Simulation summary

DFT-PBEsol gives the PtGe₂ (010) surface (Pnnm, orthorhombic) (slab thickness = 12.4 Å) a density of states within about 0.2 eV of the Fermi level of 0.436 states/eV per atom.

SCAN predicts that the (001) surface of Ca2Ag7 (Cmcm) (21.4 Å film) has a density of states within about 0.2 eV of the Fermi level of 0.392 states/eV per atom.

DFT (LDA) predicts that the (100) surface of Co3Ni2Si10 (C2/m) (11.0 Å film) has a density of states within about 0.2 eV of the Fermi level of 0.372 states/eV per atom.

DFT-PBEsol predicts that the ZrTaC₂ (110) surface (P4/mmm, tetragonal) (slab thickness = 9.2 Å) has a density of states within about 0.2 eV of the Fermi level of 0.227 states/eV per atom.

WC predicts that the Au₂Cu (0001) surface (P3̄m1, trigonal) (slab thickness = 6.6 Å) has a density of states within about 0.2 eV of the Fermi level of 0.315 states/eV per atom.

DFT-PBEsol gives L10 NiFe a density of states within about 0.2 eV of the Fermi level of 0.620 states/eV per atom, a mean Fermi velocity of 4.495 10⁵ m/s, a spin polarisation near the Fermi level of -34.47 % and a largest spin moment on one atom of 2.558 μB. Experimentally, Fe0.5Ni0.5 (alloy, Fm-3m) has an ordered moment of 2.54 μB (single crystal, for Fe, 300 K, disordered, neutron scattering).

DFT (r2SCAN) predicts that the (100) surface of α-TiO (C2/m) (16.7 Å film) has a density of states within about 0.2 eV of the Fermi level of 0.499 states/eV per atom.

DFT-PBEsol gives the (110) surface of WMoGe2Si2 (C2/m) (6.0 Å film) a density of states within about 0.2 eV of the Fermi level of 0.649 states/eV per atom.

DFT-PBEsol predicts that the Mg₂Ag (001) surface (I4/mmm, tetragonal) (slab thickness = 10.1 Å) has a density of states within about 0.2 eV of the Fermi level of 0.323 states/eV per atom.

optB88-vdW gives the δ′-NbN (101̄0) surface (P6₃/mmc, hexagonal) (slab thickness = 7.7 Å) a density of states within about 0.2 eV of the Fermi level of 0.455 states/eV per atom.

DFT-PBE predicts that the NaTl-type LiCd (111) surface (Fd3̄m, cubic) (slab thickness = 7.8 Å) has a density of states within about 0.2 eV of the Fermi level of 0.372 states/eV per atom.

DFT (LDA) gives TiSn2Se6 (R-3) a density of states within about 0.2 eV of the Fermi level of 0.481 states/eV per atom.

DFT-PBEsol predicts that PbSi₂Ge₃ (Imm2, orthorhombic) has a density of states within about 0.2 eV of the Fermi level of 0.068 states/eV per atom.

DFT (r2SCAN) predicts that the Pt₂GeSi (110) surface (Pmc2₁, orthorhombic) (slab thickness = 9.3 Å) has a density of states within about 0.2 eV of the Fermi level of 0.251 states/eV per atom.

DFT-PBE gives the CsMn₂P₂ (101) surface (I4/mmm, tetragonal) (slab thickness = 7.4 Å) a density of states within about 0.2 eV of the Fermi level of 0.438 states/eV per atom, a spin polarisation near the Fermi level of -52.07 % and a largest spin moment on one atom of 2.917 μB.

DFT (LDA) predicts that Ti₂AgCu (P4mm, tetragonal) has a density of states within about 0.2 eV of the Fermi level of 0.576 states/eV per atom and a mean Fermi velocity of 3.924 10⁵ m/s.

DFT-PBE predicts that the (100) surface of TaGa2Al (I-4m2) (5.7 Å film) has a density of states within about 0.2 eV of the Fermi level of 0.710 states/eV per atom.

optB88-vdW predicts that the W (110) surface (slab thickness = 6.8 Å) has a density of states within about 0.2 eV of the Fermi level of 0.928 states/eV per atom.

WC predicts that Fe (Fm3̄m, cubic) has a density of states within about 0.2 eV of the Fermi level of 1.607 states/eV per atom and a mean Fermi velocity of 3.769 10⁵ m/s.

DFT-PBEsol predicts that the GaHg (001) surface (P2₁3, cubic) (slab thickness = 11.4 Å) has a density of states within about 0.2 eV of the Fermi level of 0.318 states/eV per atom.

DFT-PBE gives the C54 TiSi₂ (001) surface (Fddd, orthorhombic) (slab thickness = 10.6 Å) a density of states within about 0.2 eV of the Fermi level of 0.564 states/eV per atom.

vdW-DF-cx predicts that the FeNiB (010) surface (Ima2, orthorhombic) (slab thickness = 7.5 Å) has a density of states within about 0.2 eV of the Fermi level of 0.802 states/eV per atom, a spin polarisation near the Fermi level of -51.07 % and a largest spin moment on one atom of 2.785 μB.

optB88-vdW gives the AuNiSb₂ (112̄0) surface (P3̄m1, trigonal) (slab thickness = 8.4 Å) (remark: doubtful) a density of states within about 0.2 eV of the Fermi level of 0.499 states/eV per atom.

vdW-DF-cx gives Pd₃Ni (C2/c, monoclinic) a density of states within about 0.2 eV of the Fermi level of 1.699 states/eV per atom, a spin polarisation near the Fermi level of -56.37 % and a largest spin moment on one atom of 0.890 μB.

DFT (r2SCAN) predicts that the (311) surface of δ′-LiAl3 (Pm-3m) (12.1 Å film) has a density of states within about 0.2 eV of the Fermi level of 0.334 states/eV per atom.

DFT (r2SCAN) gives HfZrSi2 (Pmc21) a density of states within about 0.2 eV of the Fermi level of 0.217 states/eV per atom.

rev-vdW-DF2 predicts that an ultrathin sheet of NbWS₄ (Pmma, orthorhombic) (2-layer stack) has a density of states within about 0.2 eV of the Fermi level of 0.493 states/eV per atom.

DFT-PBEsol predicts that RbMnSb (P4/nmm, tetragonal) (remark: not the ground state) has a density of states within about 0.2 eV of the Fermi level of 0.699 states/eV per atom, a spin polarisation near the Fermi level of -15.72 % and a largest spin moment on one atom of 3.623 μB. In the lab, RbMnSb (P4/nmm) shows an ordered moment of 4.22 μB (powder, for Mn, 9.9 K, neutron diffraction).

DFT-PBEsol predicts that the FeB-type HfSi (001) surface (slab thickness = 5.2 Å) has a density of states within about 0.2 eV of the Fermi level of 0.923 states/eV per atom.

revPBE predicts that a (110) film of BN (about 8 Å thick, with In for the outermost B) has a density of states within about 0.2 eV of the Fermi level of 0.255 states/eV per atom.

DFT-PBE gives a (110)-oriented film of CoFe (about 10 Å thick, with hafnium in place of the outermost iron) a density of states within about 0.2 eV of the Fermi level of 0.636 states/eV per atom, a spin polarisation near the Fermi level of -11.81 % and a largest spin moment on one atom of 2.827 μB.

DFT-PBEsol predicts that an ultrathin sheet of MoSeTe (Pnma, orthorhombic) (3-layer stack) (remark: doubtful) has a density of states within about 0.2 eV of the Fermi level of 0.249 states/eV per atom.